DFT results

AgGa in No. 221
functional: PET-OMat-S (machine-learned potential)
average volume per atom: 17.8 Å³/atom
experiment: volume 15.94 Å³/atom (diffraction)

BaCo4O7 in No. 176
functional: DFT-PBEsol
remark: not the ground state; doubtful
average volume per atom: 11.7 Å³/atom

cobalt(III) chloride in No. 148
functional: DFT (LDA)
average volume per atom: 18.5 Å³/atom

zirconium trisulfide in No. 63, uniaxial strain ε = +0.5% along [001]
functional: rev-vdW-DF2
average volume per atom: 21.1 Å³/atom

FeAu in No. 166, spin-unpolarized
functional: DFT (r2SCAN)
average volume per atom: 14.0 Å³/atom

Ba2HfO4 in No. 139, biaxially strained by +0.5% in the (110) plane
functional: DFT-PBEsol
average volume per atom: 16.4 Å³/atom

Zr3Bi2Sb in No. 63, uniaxial strain ε = -3% along [010]
functional: hybrid DFT (HSE06)
average volume per atom: 23.9 Å³/atom

NpNi2Si2 in No. 139
functional: DFT (r2SCAN)
remark: doubtful: the cell isn't fully relaxed
average volume per atom: 14.9 Å³/atom

In2Ga2PSb3 in No. 156, biaxially strained by -0.8% in the (0001) plane
functional: DFT-PBEsol
average volume per atom: 29.0 Å³/atom

Sc2Ti3N4 in No. 164
functional: DFT (LDA)
average volume per atom: 10.7 Å³/atom

zinc indium selenide in No. 160, biaxially strained by +1% in the (0001) plane
functional: SevenNet-0+D3(BJ) (machine-learned potential)
average volume per atom: 26.7 Å³/atom
experiment: unstrained ZnIn2Se4 (I-4): volume 26.60 Å³/atom (diffraction)

Sc2ZrPd in No. 123
functional: DFT-PBEsol
average volume per atom: 20.0 Å³/atom